When chromium tantalate (CrTaO4) (I41md) (biaxial ε∥ = +1%, (001) plane) is calculated with DFT (PBE), the magnetic moment is 0.5 μB per atom. When MgP2TiTe6 (C2) is calculated with PBE+D3(BJ) (remark: not the ground state), the magnetic moment is 0.1 μB per atom. We ran DFT (PBE) on potassium hexafluoromolybdate(III) (K3MoF6) (Fm-3m) (at a pressure of 10 GPa) and found that its magnetic moment is 0.3 μB per atom. In experiments on MnCoNiGe (alloy, Fm-3m), the saturation moment per atom is 1.025 μB (5 K, magnetisation isotherm to 50 kOe). When MnCoNiGe (F-43m) is calculated with DFT (PBEsol), the magnetic moment is 1.1 μB per atom. We ran PBE+U on Na2Mn2TeO6 (C2/m) and found that its magnetic moment is 0.0 μB per atom. We ran PW91 on tetragonal VPbO3 and found that its magnetic moment is 0.0 μB per atom. We ran DFT (PBE) on OsCs2Cl3Br3 (Fmm2) and found that its magnetic moment is 0.2 μB per atom. When a sheet of VO2 is calculated with DFT (PBEsol), the magnetic moment is 0.2 μB per atom. When Ni2PdFe (R3m) is calculated with r2SCAN+rVV10, the magnetic moment is 1.2 μB per atom. We ran DFT (PBE) on HfFe2Si2 (Pbcm) (biaxial ε∥ = -1.5%, (100) plane) and found that its magnetic moment is 0.2 μB per atom. We ran PBE+U on MnFe2Ca3O8 (P21) and found that its magnetic moment is 0.0 μB per atom. When LaErPAs (R3m) (+1.5% uniaxial strain along [0001]) is calculated with DFT (PBE), the magnetic moment is 0.7 μB per atom. When Sr2NiAlO5 (Ima2) is calculated with r2SCAN meta-GGA, the magnetic moment is 0.1 μB per atom. When V2GeO4F2 (Pnma) (+2% biaxial strain in the (100) plane) is calculated with r2SCAN meta-GGA, the magnetic moment is 0.4 μB per atom. We ran DFT (PBEsol) on MoNbO5 (Amm2) ((001) biaxial strain, ε∥ = -2.25%, ε⊥ = 0) (remark: doubtful) and found that its magnetic moment is 0.0 μB per atom. We ran r2SCAN meta-GGA on FePtB2 (Amm2) (on the lattice of FeNiB2) and found that its magnetic moment is 0.3 μB per atom. Experimentally, SrRuO3 (orthorhombic perovskite, Pnma) at ambient pressure has a saturation moment per atom of 0.28 μB. When SRO (SrRuO3) (Imma) (at a pressure of 5 GPa) is calculated with DFT (PBE) (remark: doubtful: the run may have ended in a false, metastable or unconverged electronic or spin state), the magnetic moment is 0.0 μB per atom. We ran PBE+U on Cu3V2O8 (P-1) and found that its magnetic moment is 0.0 μB per atom. When Mn3AuZn2 (Cmmm) (+1.6% uniaxial strain along [001]) is calculated with WC, the magnetic moment is 1.6 μB per atom. As measured, unstrained CoFe (Pm-3m) has a saturation moment per atom of 2.5 μB (0 K). We ran DFT (PBE) on CoFe (C2/m) (+3% uniaxial strain along [010]) and found that its magnetic moment is 2.2 μB per atom. We ran LAK on V2PbBaSe6 (P-6m2) and found that its magnetic moment is 0.2 μB per atom. We ran DFT (PBE) on V2SiN (P4/mmm) (remark: not the ground state) and found that its magnetic moment is 0.1 μB per atom. We ran r2SCAN meta-GGA on In2NiCo (P4/mmm) (biaxial ε∥ = -2.4%, (001) plane) and found that its magnetic moment is 0.3 μB per atom. We ran DFT (PBE) on lithium manganese phosphate (LiMnPO4) (R-3) (remark: not the ground state) and found that its magnetic moment is 0.7 μB per atom.